Computed values

Crystal; Space group; Theory; Result; expt.
PdSbSe; P213; r²SCAN; "shear modulus 35.2 GPa; modulus of elasticity in tension 93.6 GPa; Poisson ratio (ν) 0.33; volumetric mass density 7.82 g/cm³; bulk modulus 91.4 GPa; Ranganathan–Ostoja-Starzewski anisotropy index 0.17"; density = 8.09 g/cm³ (milotaite, calculated from X-ray cell)
GdMnO3; Pnma; r2SCAN+U; "shear modulus 75.2 GPa; modulus of elasticity in tension 196 GPa; Poisson ratio (ν) 0.30; volumetric mass density 7.41 g/cm³; bulk modulus 162 GPa; Ranganathan–Ostoja-Starzewski anisotropy index 0.33"; bulk modulus = 175 GPa (orthorhombic perovskite, 300 K, synchrotron powder XRD in DAC)
Bi2O6TiZn; P4mm; r2SCAN+rVV10; "closest Ti–O contact distance 1.70 angstrom; closest Zn–O contact distance 1.93 angstrom; closest Bi–O contact distance 2.22 angstrom"; -
hexagonal Laves phase Be2V; -; r²SCAN; "reflectivity at 450 nm 56 %; reflectivity at 550 nm 58 %; reflectivity at 633 nm 59 %; reflectivity at 650 nm 60 %"; -
Ba3IrZn; P21/m; r2SCAN+rVV10; "unscreened Drude plasma energy 2.01 eV; unscreened plasma energy (minimum over polarisation directions) 1.81 eV; ħω of the lowest plasmon 6.92 eV; solar absorptance α_s (opaque) 51 %; visible transmittance T_vis at a film thickness of 10 nm 36 %; hyperbolic window width 0.00 eV"; -
Al13V; C2/m; r²SCAN; "shear modulus 39.6 GPa; modulus of elasticity in tension 104 GPa; Poisson ratio (ν) 0.32; volumetric mass density 2.98 g/cm³; bulk modulus 93.9 GPa; Ranganathan–Ostoja-Starzewski anisotropy index 1.4"; -
Te2WY6; P-62m; r2SCAN+rVV10; ρ × λ (worst axis) 34.2 ×10⁻¹⁶ Ω m²; -
Y5SnSe5; C2/m; r2SCAN+rVV10; "avg. Bader charge (Y) 1.81 e; avg. Bader charge (Sn) -1.97 e; avg. Bader charge (Se) -1.42 e"; -